monoclinic intermetallic La2Ag2Sn3 [P21/m, No. 11], neutral vacant Sn site (6-fold site), pure-element reservoirs, 28-atom supercell by HSE06 (remark: doubtful: it includes the strain energy of another functional's geometry) => E_form 2.30 eV
orthorhombic potassium tin bromide (KSnBr3) [Cmcm, No. 63], (100) surface plane, film 6.4 angstroms in thickness by PBEsol => mean NN distance 2.937 Å, film thickness (nucleus to nucleus) 5.967 Å, shortest interatomic distance 2.738 Å
cubic aluminum niobium oxide (AlNbO4) [F-43m, No. 216] by r2SCAN => unit cell dimension a 8.273 Å
monoclinic Ge3Se4(010) [C2/m, No. 12], film 9.3 angstroms in thickness by PBEsol+D3(BJ) => density of states within about 0.2 eV of the Fermi energy 0.292 states/eV per atom
tetragonal intermetallic HfZrAg(110) [P4/mmm, No. 123], film 9.0 angstroms in thickness by r²SCAN+SOC (remark: doubtful: it includes the strain energy of another functional's geometry) => surface formation energy 1.94 J/m2
hexagonal intermetallic Mg3Pd [P63cm, No. 185], neutral vacant Mg site (site 2 of 4), Pd-rich limit, 24-atom supercell by r²SCAN+SOC (remark: doubtful: it includes the strain energy of another functional's geometry) => E_form 0.46 eV
monoclinic zirconium titanium carbide (ZrTi5C6) [C2/m, No. 12], (010) surface plane, film 4.6 angstroms in thickness by PBEsol => surface formation energy 3.98 J/m2
trigonal TiMoCN [P-3m1, No. 164], Ti-site Nb (next to 6 N), substituted fraction x = 1/8 by PBEsol => density of states within about 0.4 eV of the Fermi energy 0.446 states/eV per atom
cubic intermetallic TaMo3(110) [Fm-3m, No. 225], film 11.2 angstroms in thickness by HSE06 (remark: doubtful: it includes the strain energy of another functional's geometry) => surface formation energy 3.22 J/m2
tetragonal intermetallic HfIrGa5 [P4/mmm, No. 123], neutral native Hf interstitial, 28-atom host supercell by r2SCAN => density of states within about 0.4 eV of the Fermi energy 0.335 states/eV per atom
cubic intermetallic Ti3NbCo8Al4 [Pm-3m, No. 221] by PBEsol => ρ 6.962 g cm⁻³, mean NN distance 2.503 Å, unit cell dimension a 5.795 Å, mean nearest-neighbour (NN) distance of titanium for a coordination number of 8 2.505 Å, mean nearest-neighbour (NN) distance of niobium for a coordination number of 8 2.522 Å
ZnMn2Te4 [I41/amd], Cd substituting for Zn, 1 in 4 by PBEsol => density of states within about 0.4 eV of the Fermi energy 0.675 states/eV per atom, near-E_F spin polarization -1.76 %, cell spin magnetic moment 30.05 μ_B, largest single-site spin moment (m_max) 3.707 μ_B
monoclinic CsAuI4O12 [C2, No. 5], neutral vacant I site (site 2 of 2), 36-atom host supercell by HSE06 => calculated largest gap near E_F 2.892 eV, calculated energy separation between the highest filled and lowest empty states 2.892 eV, cell spin magnetic moment 1 μ_B, largest single-site spin moment (m_max) 0.326 μ_B; vs measured: undoped CsAuI4O12 (C2): band gap = 2.6 eV
tetragonal manganese zirconium germanide (Mn2ZrGe2) [I4/mmm, No. 139], (100) surface plane, film 7.5 angstroms in thickness by r2SCAN => density of states within about 0.2 eV of the Fermi energy 0.533 states/eV per atom, near-E_F spin polarization -16.87 %, largest single-site spin moment (m_max) 4.098 μ_B
β-TeO3 by HSE06 => unit cell dimension a 4.949 Å, c 12.99 Å; vs measured: a = 4.901, c = 13.03 Å (powder X-ray diffraction)
cubic molybdenum manganese iridium silicide (MoMnIrSi) [F-43m, No. 216], (110) surface plane, film 4.2 angstroms in thickness by r2SCAN (remark: doubtful) => mean NN distance 2.546 Å, film thickness (nucleus to nucleus) 2.609 Å, shortest interatomic distance 2.486 Å
CaRuCuSi2 [I-4m2], (100) surface, 9.9 Å film by HSE06 => calculated band gap E_g 0.00 eV
LuScS2Br2, Br-site Te (next to 2 Lu) in a sheet, substituted fraction x = 1/12 by HSE06 (remark: doubtful) => conduction band minimum below the vacuum level 5.39 eV
cubic rubidium chromium hydride (Rb3CrH6) [Fm-3m, No. 225], (110) surface plane, film 12.3 angstroms in thickness by HISS => calculated band gap E_g 4.07 eV
tetragonal intermetallic TiAg4(100) [I4/m, No. 87], film 9.6 angstroms in thickness by r²SCAN+SOC => density of states within about 0.2 eV of the Fermi energy 0.705 states/eV per atom
trigonal Hf3S3Se2Te [P3m1, No. 156], neutral vacant Hf site (next to 3 S), 36-atom host supercell by r²SCAN+D3(BJ) => mean outward relaxation of the nearest neighbours around the defect -0.049 Å, maximum displacement of a host atom from its unrelaxed position 0.404 Å
Y2Co5Ni5 [Pmmm] by PBEsol => unit cell dimension a 3.942 Å, lattice constant b 4.741 Å, c 8.407 Å
tetragonal intermetallic RuPt2NiAl4 [I4/mmm, No. 139], neutral Ru-on-Ni antisite, pure-element reservoirs, 32-atom supercell by r2SCAN => E_form -0.71 eV
Co3Zn [P-6m2], (11-20) surface, 3.8 Å film by r²SCAN+rVV10 => WF 4.40 eV